Simulation summary

compound; symmetry; case; functional; theoretical lowest direct band-gap energy E_dir [eV]; experiment
AlB2P2As; No. 44; ε_[010] = -3%, uniaxial; r2SCAN; 0.663; -
ZnSiN2 (zinc silicon nitride); No. 156; ε_[0001] = -1%, uniaxial; GW (G0W0@PBE); 1.776; -
Cs2NaI3; No. 164; -; RPBE+D3; 3.699; -
AlN (aluminum nitride); No. 216; +0.8% (110) biaxial strain; GW (G0W0@PBE); 5.411; AlN (F-43m): smallest direct gap = 5.93 eV (film, spectroscopic ellipsometry)
Y2In3AlN6; Cm; on the lattice of Y2Sc3AlN6; WC; 0.508; -
KCaI3 (potassium calcium iodide); No. 127; -; PBE; 3.657; -
ordered InP0.5As0.5; No. 156; -; HSE06; 0.763; -
BAs; F-43m; on the lattice of BP; HSE06; 4.360; unstrained BAs (F-43m): smallest direct gap = 4.12 eV (298 K, ellipsometry)
ordered CdS0.5Te0.5; No. 115; +1.5% (110) biaxial strain; HSE06@PBE; 1.044; -
ordered Mg0.25Cd0.75O; No. 156; ε_[0001] = -0.5%, uniaxial; GLLB-SC; 1.445; -
ordered AlP0.75As0.25; No. 8; [010] axis strained by -3.6%, remaining dimensions unchanged; r2SCAN; 1.712; -
TaSbO5; No. 107; at 1.5 GPa; HSE06@PBE; 3.823; -
ordered Sn0.5Si0.5O2; No. 187; -; HSE06; 4.715; -
Li2CdGeO4; No. 12; fixed Li2ZnGeO4 cell; PBE+D3(BJ); 2.301; -
Li2TiO3 (lithium metatitanate); No. 15; fixed Li2ZrO3 cell; HSE06; 3.739; -
anti-CdCl2-type caesium oxide; -; -2.25% (0001) biaxial strain; PBEsol; 1.500; unstrained Cs2O (R-3m): smallest direct gap = 2.2 eV (powder, 4.2 K, optical absorption)
Mg3CdHgSSe4; No. 6; +1.2% (001) biaxial strain; HSE06@PBE; 1.530; -
2H-LiNbS2; P63/mmc; -; PBEsol; 1.624; -
SnGeO4; I-4m2; +1.2% uniaxial strain along [001]; GW (G0W0@PBE); 2.986; -
In2GaP3; No. 156; -; HSE06@PBE; 1.304; -
Y5AlN6; P-6m2; -; HSE06@PBE; 2.280; -
Y2GaN3; P3m1; on the lattice of In2GaN3; AM05; 1.986; -
In2GeSiO7; Cm; +3% shear strain between [100] and [010]; PBEsol; 2.464; -
ordered Ge0.1Si0.9; No. 160; -; PBEsol; 1.273; -
β-Si3N4; P63/m; +0.8% uniaxial strain along [0001]; HSE06@PBE; 5.845; unstrained Si3N4 (Fd-3m): band gap = 4.85 eV (powder, soft X-ray emission and absorption)
CuSbPBr; No. 156; -; r2SCANh; 1.250; -
Se (selenium); No. 152; +3% (0001) biaxial strain; SCAN; 1.070; unstrained Se (P3221): smallest direct gap = 1.95 eV (at an unstated temperature)
WMoSe3Te; No. 156; -; PBE+D3(BJ); 1.328; -
Ga2AlPAs2; P3m1; +2.4% uniaxial strain along [0001]; GW (G0W0@LDA); 0.997; -
BaCaF2I2; No. 160; -; PBE; 3.581; -
TlAlF4; C2/c; -; PBE; 4.442; -
BaPtF6 (barium hexafluoroplatinate); No. 148; -; PBE; 2.658; -